At the TM level, tetragonal PZT 50/50 (space group P4/mmm, no. 123) shows a volume of 13.4 Å^3/atom. According to PET-OMAD-S+D3(BJ) (machine-learned potential), monoclinic LiCuIn<sub>2</sub>Se<sub>2</sub>S<sub>2</sub> (space group C2, no. 5) has a formation energy from the elements of -0.67 eV per atom. According to MACE-MPA-0 (machine-learned potential), orthorhombic Cu<sub>3</sub>AgO<sub>4</sub> (space group Fmmm, no. 69) has a volume of 12.1 Å^3/atom. At the HSE06 level, LuGe3 (space group Cmcm) shows a formation energy from the elements of -0.40 eV per atom. According to B3LYP, monoclinic BaHfAsPO<sub>8</sub> (space group Cm, no. 8) (+0.8% biaxial strain in the (100) plane) has a theoretical E<sub>g</sub> of 6.69 eV. According to r2SCAN, hexagonal Ti<sub>2</sub>InN (space group P6<sub>3</sub>/mmc, no. 194) (remark: doubtful: it includes the strain energy of another functional's geometry) has a formation energy from the elements of -1.20 eV per atom. At the PBEsol level, tetragonal ditantalum silicide (space group I4/mmm, no. 139) shows a near-Fermi-level density of states (DOS, window half-width ≈ 0.2 eV) of 0.528 states/eV per atom, a Fermi-surface average of v<sub>F</sub> of 5.223 10⁵ m/s, a polycrystalline shear modulus in the Voigt-Reuss-Hill approximation of 98.66 GPa, a VRH-averaged elastic modulus E of 255.6 GPa, a c<sub>11</sub> of 311.6 GPa and a c<sub>12</sub> of 160.1 GPa. According to HSE06, orthorhombic Pd<sub>3</sub>Ag<sub>2</sub>Sb (space group Cmmm, no. 65) (remark: doubtful: it includes the strain energy of another functional's geometry) has a formation energy from the elements of -0.36 eV per atom. At the DD-r²SCANH level, hexagonal beryllium nitride (space group P6<sub>3</sub>/mmc, no. 194) shows a theoretical E<sub>g</sub> of 5.53 eV. Measurements on Be3N2 (Ia-3) find a band gap of 3.8 eV (film, ellipsometry). At the GAM level, monoclinic Sr<sub>2</sub>MgGa<sub>3</sub> (space group Cm, no. 8) shows a near-Fermi-level density of states (DOS, window half-width ≈ 0.2 eV) of 0.489 states/eV per atom. At the r2SCAN level, cubic strontium ferrate(IV) (spins parallel) shows a theoretical E<sub>g</sub> of 0.00 eV. Experimentally, SrFeO3 (Pm-3m) has a band gap of 0.0 eV (film, ellipsometry). At the PBEsol level, Zr12Al5TlN6 (space group #189) shows a near-Fermi-level density of states (DOS, window half-width ≈ 0.4 eV) of 0.380 states/eV per atom. At the PBEsol level, rhombohedral CsLuS<sub>2</sub> (space group R-3m, no. 166) shows a volume of 26.7 Å^3/atom. According to r2SCAN, monoclinic Na<sub>4</sub>MgSi<sub>2</sub>Se<sub>6</sub> (space group C2, no. 5) has an electron effective mass of 0.77 m_0. According to rSCAN, Pb3ZrTi2O9 (space group P4/mmm) (at 3 GPa) has a theoretical direct band gap of 1.948 eV. At the HSE12s level, tetragonal LaCdIn<sub>2</sub>Al<sub>4</sub> (space group P4/mmm, no. 123) shows a theoretical E<sub>g</sub> of 0.00 eV. At the r2SCAN level, monoclinic C<sub>7</sub>H<sub>6</sub>N<sub>2</sub>S<sub>8</sub> (space group C2, no. 5) (remark: doubtful: a missing or small moment may come from starting with too little spin, or none) shows a near-Fermi-level density of states (DOS, window half-width ≈ 0.4 eV) of 0.119 states/eV per atom. At the r2SCAN level, Cs2TlScCl6 (space group P4/mmm) shows a density of 3.592 g/cm^3, an average nearest-neighbour interatomic distance of 2.827 Å, a unit-cell parameter a of 5.506 Å, a cell length c of 11.10 Å and a ⟨d⟩ from the Sc site to its 6 NNs of 2.632 Å. At the PBEsol level, tetragonal ordered Ge<sub>0.875</sub>Si<sub>0.125</sub> (space group P-4m2, no. 115) (-1% uniaxial strain along [100]) shows a lowest zone-centre optic mode frequency (negative when imaginary) of 66.20 cm-1. According to PBEsol, trigonal ordered Ga<sub>0.5</sub>Al<sub>0.5</sub>P (space group P3m1, no. 156) (+2% biaxial strain in the (0001) plane, other dimensions held) has an electron effective mass of 0.14 m_0. At the WC level, HfZr3O8 (space group C222) (on the lattice of HfTi3O8) shows an electron effective mass of 0.48 m_0. At the PBEsol level, orthorhombic Cd<sub>3</sub>Be<sub>2</sub>Te<sub>5</sub> (space group Imm2, no. 44) shows a lowest zone-centre optic mode frequency (negative when imaginary) of 25.83 cm-1, an ε<sub>∞</sub> (isotropic average) of 8.447 and a direction-averaged n(0) of 2.906. According to HSE06, tetragonal TiIrRhAl (space group I-4m2, no. 119) has a near-Fermi-level density of states (DOS, window half-width ≈ 0.2 eV) of 0.198 states/eV per atom and a Fermi-surface average of v<sub>F</sub> of 8.210 10⁵ m/s. At the rVV10 level, monoclinic Hf<sub>3</sub>Ru<sub>4</sub>N<sub>7</sub> (space group C2/m, no. 12) shows a near-Fermi-level density of states (DOS, window half-width ≈ 0.4 eV) of 0.581 states/eV per atom.